Calculated properties

When SnO (P4/nmm) is measured, the volume is 18.13 Å³/atom (296 K, diffraction). According to DFT (PBE), tin(II) oxide in Pca21, no. 29 has a volume of 21.8 Å³/atom.

According to DFT (PBE), CaRe2B2 in I4/mmm has a volume of 16.7 Å³/atom.

At the r²SCAN+rVV10 level, LuSCl in P42/mmc, no. 131 shows a volume of 26.2 Å³/atom.

At the r2SCAN meta-GGA level, Rb2NaInF6 in Fm-3m, no. 225 shows a volume of 16.2 Å³/atom.